Simulation summary

With PBE, we obtain for hcp Al a volume of 16.6 Å³/atom. In experiments on Al (Fm-3m), the volume is 16.41 Å³/atom (diffraction). With rev-vdW-DF2, we obtain for rhombohedral GeInSbTe4 (R3m) a volume of 31.0 Å³/atom. Calculations on orthorhombic Fe2CoPt (Amm2) (+3% strain applied along the [001] axis) with PBE yield a volume of 12.9 Å³/atom. With PBEsol, we obtain for In2Ga2Sb3As (R3m) a volume of 30.0 Å³/atom. Calculations on Ge with LDA yield a volume of 22.8 Å³/atom. Experiment gives it a volume of 22.64 Å³/atom (298 K, diffraction). With LDA, we obtain for AlB7N8 (Imm2) a volume of 9.4 Å³/atom. Calculations on CuIn5O8 (F-43m) (+0.5% uniaxial strain along [001]) with MACE-MPA-0 (machine-learned potential) yield a volume of 13.9 Å³/atom. Calculations on monoclinic Sc3InAlN5 (C2/m) with PBE yield a volume of 11.2 Å³/atom. With PET-MAD-S 1.6 (machine-learned potential), we obtain for HfNbN2 (Pmma) a volume of 11.1 Å³/atom. Calculations on monoclinic Zn4S3Te (Cm) ((001) in-plane biaxial strain of -2%) with PBE yield a volume of 22.0 Å³/atom. Calculations on rhombohedral Li4AuCuSb2 (R3m) ((0001) in-plane biaxial strain of +2%) with PET-OMat-S (machine-learned potential) yield a volume of 17.5 Å³/atom. Calculations on hexagonal HfMoN2 (P-6m2) ((10-10) in-plane biaxial strain of -0.8%) with PBEsol yield a volume of 10.6 Å³/atom. With PBEsol, we obtain for simple cubic Bi a volume of 33.5 Å³/atom. When Bi (R-3m) is measured, the volume is 35.07 Å³/atom (78 K, diffraction). Calculations on trigonal In2AlGaN4 (P3m1) (+0.8% strain applied along the [11-20] axis) with PBEsol yield a volume of 13.2 Å³/atom. Calculations on monoclinic LuScMn12P7 (Pm) with PBE yield a volume of 12.5 Å³/atom. Calculations on cubic K6NBr3 (Fm-3m) with PBEsol yield a volume of 38.0 Å³/atom. Calculations on LiBeAs (P4/nmm) with PBEsol yield a volume of 14.2 Å³/atom. Experiment gives it a volume of 14.57 Å³/atom (diffraction). With LDA, we obtain for alpha-B2O3 (P3121) a volume of 8.5 Å³/atom. As measured, it has a volume of 9.05 Å³/atom (diffraction). With PBEsol, we obtain for trigonal Pb2Ge5Si5 (P3m1) a volume of 24.1 Å³/atom. With GFN1-xTB (tight binding), we obtain for SnGeSi6 (Pm) a volume of 23.2 Å³/atom. Calculations on tetragonal ScInN2 (P4/mmm) with PBE yield a volume of 12.3 Å³/atom. With PBEsol, we obtain for 2H-SiC (P63mc) (-1.5% strain applied along the [11-20] axis) a volume of 10.2 Å³/atom. In the lab, unstrained SiC (P63mc) shows a volume of 10.34 Å³/atom (diffraction). With PBE, we obtain for KMo3S3 (P63/m) a volume of 22.2 Å³/atom. Calculations on monoclinic Al6AsSb5 (Cm) with MACE-MPA-0 (machine-learned potential) yield a volume of 28.7 Å³/atom. Calculations on rhombohedral Mo3Cr3Ge2 (R32) with PBEsol yield a volume of 13.3 Å³/atom. With r²SCAN, we obtain for WO3 (P-421m) a volume of 13.9 Å³/atom. Measurements on WO3 (P21/c) find a volume of 13.24 Å³/atom (diffraction). With PBE, we obtain for trigonal SiGe (P3m1) ((10-10) in-plane biaxial strain of +2%) a volume of 22.8 Å³/atom. With PBEsol, we obtain for hexagonal CoSe (P63/mmc) (pressure: 1.5 GPa) a volume of 13.8 Å³/atom. In the lab, CoSe (P63/mmc) at ambient pressure shows a volume of 15.12 Å³/atom (diffraction). Calculations on orthorhombic La2Ag3Cu3Al4 (Amm2) (-1.6% strain applied along the [010] axis) with PET-OMAD-S (machine-learned potential) yield a volume of 17.9 Å³/atom. With LDA, we obtain for Sn2CGe (P3m1) a volume of 21.4 Å³/atom. Calculations on BaSrZr2O6 (Fm-3m) (at 4 GPa) with PBE yield a volume of 14.5 Å³/atom. With SevenNet-l3i5 (machine-learned potential), we obtain for tetragonal Ni7Au (P4/mmm) ((001) in-plane biaxial strain of -3%) a volume of 11.5 Å³/atom.